Measurements on ScS (Fm-3m) find a volume of 17.23 Å³/atom (diffraction). r2SCAN+rVV10 predicts that NaCl-type ScS has a volume per atom of 17.5 Å³/atom.
r2SCAN+rVV10 gives NaTa3N4 (P-3m1) a volume per atom of 11.1 Å³/atom.
r2SCAN predicts that Cr5B4 (Immm) has a volume per atom of 8.7 Å³/atom.
Measurements on MoO3 (Pnma) find a volume of 12.68 Å³/atom (293 K, diffraction). r2SCAN predicts that MoO3 (P63) has a volume per atom of 15.0 Å³/atom.
In the lab, BiCo3C9O9 (P63mc) shows a volume of 17.69 Å³/atom (diffraction). r2SCAN+rVV10 predicts that BiCo3C9O9 (P63mc) has a volume per atom of 15.9 Å³/atom.
r2SCANh gives TlReO3 (C2/c) a volume per atom of 15.9 Å³/atom.
r2SCAN gives KCo2ThN2 (P42/mcm) a volume per atom of 16.9 Å³/atom.
r2SCAN gives Li2HgSiO4 (I-42m) a volume per atom of 11.1 Å³/atom.
r2SCAN+U+rVV10 predicts that Cu3O4 (Cmmm) has a volume per atom of 11.9 Å³/atom.
r2SCANh gives NiB32As32 (P-43m) a volume per atom of 13.5 Å³/atom.
r2SCAN gives V2GaAl20 (Fd-3m) a volume per atom of 16.1 Å³/atom.
r2SCAN gives Rb4Hf2B7N7F12 (P-3) a volume per atom of 15.4 Å³/atom.
r2SCAN+rVV10 predicts that Pd6Ge2Te (P-62m) has a volume per atom of 15.8 Å³/atom.
r2SCAN predicts that Ru3PdAl4 (Pmmm) has a volume per atom of 13.4 Å³/atom.
r2SCAN predicts that KGd2H2Se2 (P63/mmc) has a volume per atom of 21.9 Å³/atom.
r2SCAN gives Lu6V36C35 (C2/m) a volume per atom of 10.4 Å³/atom.
When ThB2O5 (C2/c) is measured, the volume is 12.59 Å³/atom (diffraction). HSE06 predicts that ThB2O5 (P21/c) has a volume per atom of 10.0 Å³/atom.
Experiment gives Bi2O3 (P-421c) a volume of 16.88 Å³/atom (diffraction). HSE06 gives Bi2O3 (I213) (non-spin-polarized) a volume per atom of 18.3 Å³/atom.
r2SCAN predicts that Y3Cu5 (Cmcm) has a volume per atom of 18.8 Å³/atom.
r2SCAN predicts that MnFe5Ir2 (P4/mmm) has a volume per atom of 12.8 Å³/atom.
r2SCAN predicts that CaY4AgAlBi (Ima2) has a volume per atom of 27.8 Å³/atom.
r2SCAN predicts that Ti4Ta2C5 (C2/m) has a volume per atom of 11.4 Å³/atom.
r2SCAN+rVV10 predicts that Sr2AuAs (Fm-3m) has a volume per atom of 27.0 Å³/atom.
r2SCAN+rVV10 predicts that CaY3MgInSe8 (Pmc21) has a volume per atom of 28.5 Å³/atom.